Computed values

Task: estimate the HSE06@PBE result for the (0 1 0) face of hafnium tin oxide HfSnO4 in Cmmm, #65 (13.7-Å-thick slab).
Answer: ionization energy 8.72 eV

Measurements on CsCl (Pm-3m) find an ionisation energy of 7.71 eV (photoelectric threshold).
Task: estimate the LDA result for rock salt CsCl(1 1 0) (12.2-Å-thick slab).
Answer: ionization energy 5.72 eV

Q: What does GGA-PBEsol give for the (1 0 0) face of zirconium oxide ZrO2 in Pca21, #29 (10.5-Å-thick slab)?
A: The ionization energy is 7.33 eV.

Q: What does GGA-PBE give for ordered Hg0.5Zn0.5Te(11-20) in P3m1, #156 (9.0-Å-thick slab)?
A: The ionization energy is 5.25 eV.

Task: estimate the PBE+D3(BJ) result for MgSiO3(1 0 0) in C2/m, #12 (18.5-Å-thick slab).
Answer: ionization energy 7.70 eV

Q: What does GGA-PBE give for a two-dimensional crystal of tin selenide SnSe2?
A: The ionization energy is 6.05 eV.

Task: estimate the GGA-PBEsol result for the (0 1 0) face of magnesium cadmium oxide Mg2CdO3 in Immm, #71 (6.7-Å-thick slab).
Answer: ionization energy 5.06 eV

Q: What does LDA give for ordered Si0.75Ge0.25(0 1 0) in Imm2, #44 (slab thickness 12.9 Å, H-passivated)?
A: The ionization energy is 4.55 eV.

Q: What does GGA-PBE give for a two-dimensional crystal of Pd2PtSeS5 (remark: doubtful)?
A: The ionization energy is 6.28 eV.

Task: estimate the GGA-PBEsol result for Na3AsS4(0 0 1) in P-421c, #114 (7.2-Å-thick slab).
Answer: ionization energy 6.22 eV

Task: estimate the r²SCAN+D3(BJ)-ATM result for a two-dimensional crystal of yttrium lutetium chloride YLuCl6 in C2, #5 (1 layer thick).
Answer: ionization energy 8.69 eV

Experiment gives SrF2 (Fm-3m) an ionisation energy of 10.96 eV (printed as work function, Fermi energy plus half the gap).
Task: estimate the HSE06@PBE result for cubic SrF2(1 1 1) (13.5-Å-thick slab).
Answer: ionization energy 9.47 eV

In experiments on the (110) surface of TiO2 (P42/mnm), the ionisation energy is 8.2 eV ((110) face).
Task: estimate the GGA-PBE result for the (1 1 0) face of rutile (TiO2) (6.5-Å-thick slab).
Answer: ionization energy 7.43 eV

Q: What does GGA-PBEsol give for LaCuOSe(1 0 0) in P4/nmm, #129 (4.1-Å-thick slab)?
A: The ionization energy is 4.07 eV.

Q: What does r²SCAN+rVV10 give for a two-dimensional crystal of 1T-HfSe2 (2 layers thick)?
A: The ionization energy is 5.89 eV.

Measurements on the (110) surface of GaP (F-43m) find an ionisation energy of 5.95 eV ((110) face).
Q: What does HSE06@PBE give for the (1 1 0) face of gallium phosphide GaP (9.6-Å-thick slab)?
A: The ionization energy is 5.76 eV.

Q: What does LAK give for the (11-20) face of indium gallium aluminum phosphide In3GaAlP5 in R3m, #160 (8.1-Å-thick slab)?
A: The ionization energy is 5.76 eV.

Q: What does HSE06@PBE give for a two-dimensional crystal of WSSe in P-3m1, #164 (1 layer thick) (remark: doubtful)?
A: The ionization energy is 6.01 eV.

Q: What does HSE06@PBE give for Si substituting for Ga in a sheet of GaTeCl (1 in 12) (remark: doubtful)?
A: The ionization energy is 5.43 eV.

Task: estimate the HSE06@PBE result for a two-dimensional crystal of lead tin oxide Pb3SnO4 in Pmm2, #25 (2 layers thick) (remark: doubtful).
Answer: ionization energy 5.33 eV

Q: What does r²SCAN+D3(BJ) give for orthorhombic CaCl2(0 1 0) in Pnnm, #58 (9.7-Å-thick slab)?
A: The ionization energy is 8.12 eV.

Task: estimate the GGA-PBE result for InAl2AsSb2(0 1 0) in Cm, #8 (4.4-Å-thick slab).
Answer: ionization energy 5.13 eV

Q: What does GGA-PBEsol give for the (110) surface of InAlN2 in I-42d (10.0 Å film)?
A: The ionization energy is 5.37 eV.

Q: What does LDA give for a two-dimensional crystal of lead bromide PbBr2 in P63mc, #186 (3 layers thick) (remark: doubtful)?
A: The ionization energy is 6.82 eV.